DFT results

Q: What does r²SCAN+rVV10 give for Na2NiO2 (Immm)?
A: The volume is 12 Å³/atom.
Measurements on Na2NiO2 (Cmc21) find a volume of 11.84 Å³/atom (diffraction).

Q: What does r²SCAN+U give for KMnOF3 (Pmmm)?
A: The volume is 14 Å³/atom.

Task: estimate the r²SCAN+U result for CoMnO2(OH)2 (Fdd2).
Answer: volume 8 Å³/atom

Q: What does r²SCAN+rVV10 give for Li3Fe5S8 (P-42m)?
A: The volume is 19 Å³/atom.